Simulation summary

* Ca3MnNiO6 [R-3c, rhombohedral]: HSEsol (remark: not the ground state) theoretical max. energy gap near E_F 4.053 eV, theoretical E_LUMO − E_HOMO 4.053 eV, highest spin moment of any atom 2.711 Bohr magnetons; vs observed: ordered moment = 2.2 μB (for Mn, neutron powder diffraction)
* Y6BS5 [C2/m], neutral S vacancy (site 1 of 3), 36-atom cell, from the pure elements: r2SCAN formation enthalpy 4.83 eV
* ScW [P4/nmm, tetragonal]: HISS D(E) averaged from about 0.2 eV below to about 0.2 eV above E_F 0.622 states/eV per atom, mean magnitude of the group velocity on the Fermi surface 3.677 10⁵ m/s
* CaCu2P2(100) surface [P4/nmm, tetragonal], 7.9 Å thick film: BEEF-vdW E_vac − E_F 4.50 eV
* tetragonal zircon BiVO4 [I41/amd], (100) surface, 11.0 Å film: r2SCAN theoretical band gap E_g 2.79 eV
* Co2Ag(10-10) surface [P-3m1, trigonal], 9.1 Å thick film: HSE06 (remark: doubtful: the cells may be in different spin or electronic states, so their differences needn't come from the stated change) E_vac − E_F 4.43 eV
* SrPS4 [P-1, triclinic]: PBEsol m_h* (harmonic average over directions) 0.775 m₀, G_VRH 8.24 GPa, Young's modulus E in the Hill approximation 22.08 GPa, Poisson's ratio from the Hill-averaged bulk and shear moduli 0.339, polycrystalline longitudinal sound velocity 3.472 km/s
* YGeBi(001) surface [Cmcm, orthorhombic], 12.4 Å thick film: HSE06 (remark: doubtful: it includes the strain energy of another functional's geometry) surface energy 0.68 J/m²
* Zr3Ir2RhAl3 [P-62m]: PBEsol mean atomic volume 17.0 A^3/atom
* KScO2 [P63/mmc], N substituting for O, 1 in 16: HSE06 theoretical max. energy gap near E_F 2.228 eV, theoretical E_LUMO − E_HOMO 2.103 eV, M_tot per cell 1 Bohr magnetons, highest spin moment of any atom 0.682 Bohr magnetons
* BaMg6Ag4 [P-6m2], Al substituting for Mg (11-fold site), 1 in 18: PBEsol D(E) averaged from about 0.4 eV below to about 0.4 eV above E_F 0.523 states/eV per atom
* SrZn3Ga2 [P6/mmm], neutral Zn-on-Ga antisite, 36-atom cell: optPBE-vdW D(E) averaged from about 0.4 eV below to about 0.4 eV above E_F 0.336 states/eV per atom